{"compound": "cuprite Cu2O", "system": "+3% uniaxial strain along [111]", "method": "PBE+D3", "remark": "without LO-TO splitting", "highest phonon wavenumber at q = 0 (without LO–TO splitting) [cm-1]": 652, "lab value": "unstrained Cu2O (cuprite, Pn-3m): highest zone-centre phonon = 605 cm⁻¹ (single crystal, infrared reflectance with Kramers-Kronig transformation)"}